Computed values

Task: estimate the DFT-PBE result for quadruple perovskite CaCu3Mn4O12.
Answer: unit cell dimension a 7.251 angstrom, density 5.596 g/cm3 and mean NN distance 1.954 angstrom
In experiments on it, a = 7.241 Å (diffraction).